crystal & space group & expt. & theory & remark & result \\
\hline
chromium aluminum carbide MAX phase & No. 194 & a = 2.86, c = 12.8 Å & B3LYP & - & a-axis length 2.898 Å; unit-cell parameter c 12.899 Å \\
potassium lead chloride & No. 14 & - & rev-vdW-DF2 & it relaxed far from the starting structure & a-axis length 8.832 Å; lattice parameter b 7.914 Å; unit-cell parameter c 12.500 Å; unit-cell angle β 90.03 deg \\
wurtzite magnesium telluride & No. 186 & a = 4.54, c = 7.39 Å (wurtzite, 298 K) & MS2 & - & a-axis length 4.579 Å; unit-cell parameter c 7.430 Å \\
cubic trivanadium silicide & - & a = 4.71 Å (A15, Cr3Si type) & LAK & - & a-axis length 4.737 Å \\
La4FeSb2S10 & Pbcm & a = 15.066, b = 7.59, c = 13.341 Å (293 K, diffraction, on the paper's own axes) & r2SCAN+D3 & - & a-axis length 15.020 Å; lattice parameter b 7.618 Å; unit-cell parameter c 13.259 Å \\
Ba$_{3}$GeS$_{5}$ & No. 62 & a = 12.053, b = 9.55, c = 8.598 Å (296 K, diffraction, on the paper's own axes) & r2SCAN & - & a-axis length 12.148 Å; lattice parameter b 9.633 Å; unit-cell parameter c 8.708 Å \\
B2 thallium(I) bromide & - & a = 3.97 Å (cubic) & vdW-DF-cx & - & a-axis length 3.930 Å \\
TlTaS3 & Pnma & a = 9.228, b = 3.503, c = 14.209 Å (diffraction, on the paper's own axes) & OFR2 & - & a-axis length 9.200 Å; lattice parameter b 3.487 Å; unit-cell parameter c 14.268 Å \\
Ag$_{7}$AsS$_{6}$ & No. 198 & a = 10.475 Å (diffraction) & HSE06 & - & a-axis length 10.512 Å \\
ytterbium & No. 225 & a = 5.46 Å (fcc, 298 K) & rev-vdW-DF2 & - & a-axis length 5.106 Å \\
tetragonal dimanganese boride & No. 140 & a = 5.148, c = 4.208 Å (CuAl2 type, X-ray diffraction) & rev-vdW-DF2 & - & a-axis length 5.041 Å; unit-cell parameter c 4.111 Å \\
antimony(III) fluoride & No. 40 & a = 7.26, b = 7.46, c = 4.95 Å (diffraction, on the paper's own axes) & r2SCAN+D4 & - & a-axis length 7.206 Å; lattice parameter b 7.352 Å; unit-cell parameter c 4.814 Å \\
D024 Ni$_{3}$Ti & - & a = 5.09, c = 8.29 Å (DO24) & r2SCAN & - & a-axis length 5.053 Å; unit-cell parameter c 8.237 Å \\
bismuthinite (bismuth(III) sulfide) & No. 62 & a = 11.354, b = 3.991, c = 11.188 Å (diffraction, on the paper's own axes) & r2SCANh & - & a-axis length 11.627 Å; lattice parameter b 3.987 Å; unit-cell parameter c 11.192 Å \\
KEuGeS4 & P21 & - & rVV10 & - & a-axis length 6.707 Å; lattice parameter b 6.656 Å; unit-cell parameter c 8.568 Å; unit-cell angle β 107.99 deg \\
orthorhombic lanthanum orthoferrite & No. 62 & a = 5.566, b = 7.854, c = 5.555 Å (orthorhombic perovskite, 300 K, Pnma setting, powder XRD, on the paper's own axes) & PBE & - & a-axis length 5.655 Å; lattice parameter b 7.886 Å; unit-cell parameter c 5.556 Å \\
half-Heusler niobium iron antimonide & - & a = 5.953 Å (polycrystal, X-ray diffraction) & MS2 & - & a-axis length 5.897 Å \\
CuHgSe$_{2}$O$_{6}$ & No. 14 & - & AM05 & it relaxed far from the starting structure & a-axis length 7.613 Å; lattice parameter b 12.679 Å; unit-cell parameter c 7.866 Å; unit-cell angle β 100.24 deg \\
spinel CuRh2S4 & Fd-3m & a = 9.788 Å (cuprorhodsite) & HSE06 & - & a-axis length 9.796 Å \\
TlBiTe2 & R-3m & a = 4.527 Å (X-ray diffraction) & B3LYP & - & a-axis length 4.650 Å; unit-cell parameter c 24.632 Å \\
Pt$_{5}$Se$_{4}$ & No. 14 & a = 6.577, b = 4.61, c = 11.122 Å (X-ray diffraction, on the paper's own axes) & revPBE+D3 & - & a-axis length 6.588 Å; lattice parameter b 4.589 Å; unit-cell parameter c 11.074 Å; unit-cell angle β 101.42 deg \\
Ba$_{3}$P$_{3}$O$_{10}$Cl & No. 29 & a = 14.277, b = 5.597, c = 14.159 Å (293 K, diffraction, on the paper's own axes) & PBE & - & a-axis length 14.463 Å; lattice parameter b 5.660 Å; unit-cell parameter c 14.385 Å \\
defect chalcopyrite mercury thiogallate & - & a = 5.507, c = 10.23 Å (defect chalcopyrite, 298 K) & RPBE & - & a-axis length 5.753 Å; unit-cell parameter c 10.557 Å \\
ZnTm & No. 221 & a = 3.516 Å (CsCl type, 298 K) & r2SCAN+D4 & - & a-axis length 3.479 Å \\
trigonal antimony triiodide & - & a = 7.47 Å (hR8) & PBEsol & - & a-axis length 7.429 Å; unit-cell parameter c 20.685 Å \\
Au$_{2}$LaGe$_{2}$ & No. 139 & a = 4.422, c = 10.45 Å (ThCr2Si2-type tetragonal, 300 K, powder XRD) & r2SCAN+D3 & - & a-axis length 4.438 Å; unit-cell parameter c 10.450 Å \\
Hg$_{3}$Bi$_{2}$S$_{2}$Cl$_{8}$ & No. 12 & a = 12.938, b = 7.383, c = 9.261 Å (on the paper's own axes) & r2SCAN & - & a-axis length 13.095 Å; lattice parameter b 7.495 Å; unit-cell parameter c 9.387 Å; unit-cell angle β 117.01 deg \\
cubic magnesium stannide & - & a = 6.763 Å (fluorite type) & LDA & - & a-axis length 6.663 Å \\
calcite-type ferrous carbonate & - & a = 4.691, c = 15.369 Å (rhombohedral siderite I (calcite type), powder, 300 K, hexagonal setting, synchrotron X-ray diffraction) & BEEF-vdW & - & a-axis length 4.750 Å; unit-cell parameter c 15.683 Å \\
InSmBa$_{2}$Te$_{5}$ & No. 36 & a = 4.535, b = 20.151, c = 14.086 Å (153 K, diffraction, on the paper's own axes) & r2SCAN+D4 & - & a-axis length 4.579 Å; lattice parameter b 20.418 Å; unit-cell parameter c 14.251 Å \\
pyrite-type silicon diarsenide & No. 205 & a = 6.023 Å (diffraction) & PBE0 & - & a-axis length 6.014 Å \\
Cs$_{2}$W$_{3}$O$_{12}$Te & No. 173 & a = 7.328, c = 12.408 Å (296 K, diffraction) & PBEsol & - & a-axis length 7.338 Å; unit-cell parameter c 12.352 Å \\